{"compound": "monoclinic Ge₄Si", "space_group": "C2/m", "method": "r2SCAN meta-GGA", "volume [Å³ per atom]": 22.2}
{"compound": "monoclinic O₆Ta₂V", "space_group": "C2/m", "experiment": "O6Ta2V (P42/mnm): volume 11.05 Å³/atom (diffraction)", "method": "HSE06 hybrid DFT", "volume [Å³ per atom]": 12.6}
{"compound": "Si2GeSn", "space_group": "Ama2", "method": "SevenNet-0 (machine-learned potential)", "volume [Å³ per atom]": 24.3}
{"compound": "GeSnSiC3", "space_group": "P1", "method": "r2SCAN meta-GGA", "volume [Å³ per atom]": 13.0}
{"compound": "trigonal Mo₃Ta₄W₂", "space_group": "P-3m1", "method": "r2SCAN meta-GGA", "volume [Å³ per atom]": 16.6}
{"compound": "triclinic AlGa₄NP₄", "space_group": "P1", "method": "r2SCAN meta-GGA", "volume [Å³ per atom]": 18.1}
{"compound": "Y4SiSe3", "space_group": "I4/mmm", "method": "DFT (PBEsol)", "volume [Å³ per atom]": 23.3}
{"compound": "V4AlSe8", "space_group": "F-43m", "method": "PET-OMat-S (machine-learned potential)", "volume [Å³ per atom]": 20.5}
{"compound": "Al2ZrO5", "space_group": "Cmcm", "method": "rigid-ion Morse (force field)", "volume [Å³ per atom]": 11.2}
{"compound": "Zr4CuSe4S4", "space_group": "F-43m", "method": "SevenNet-l3i5 (machine-learned potential)", "volume [Å³ per atom]": 23.0}
{"compound": "tetragonal AgAlNiTi₃", "space_group": "I4/mmm", "method": "DFT (PBEsol)", "volume [Å³ per atom]": 15.0}
{"compound": "monoclinic Fr₃Lu₂S₆Y", "space_group": "C2/m", "method": "r2SCAN+SOC", "volume [Å³ per atom]": 29.0}
{"compound": "rhombohedral CuInO₃", "space_group": "R3m", "method": "MACE-MPA-0 (machine-learned potential)", "volume [Å³ per atom]": 11.8}
{"compound": "Cu4ZnAl", "space_group": "C2/m", "method": "r2SCAN+D3(BJ)", "volume [Å³ per atom]": 11.9}
{"compound": "rhombohedral CoCuPt₂", "space_group": "R3m", "method": "DFT (PBEsol)", "volume [Å³ per atom]": 13.3}
{"compound": "rhombohedral HoLiSe₂", "space_group": "R-3m", "method": "DFT (PBEsol)", "volume [Å³ per atom]": 22.0}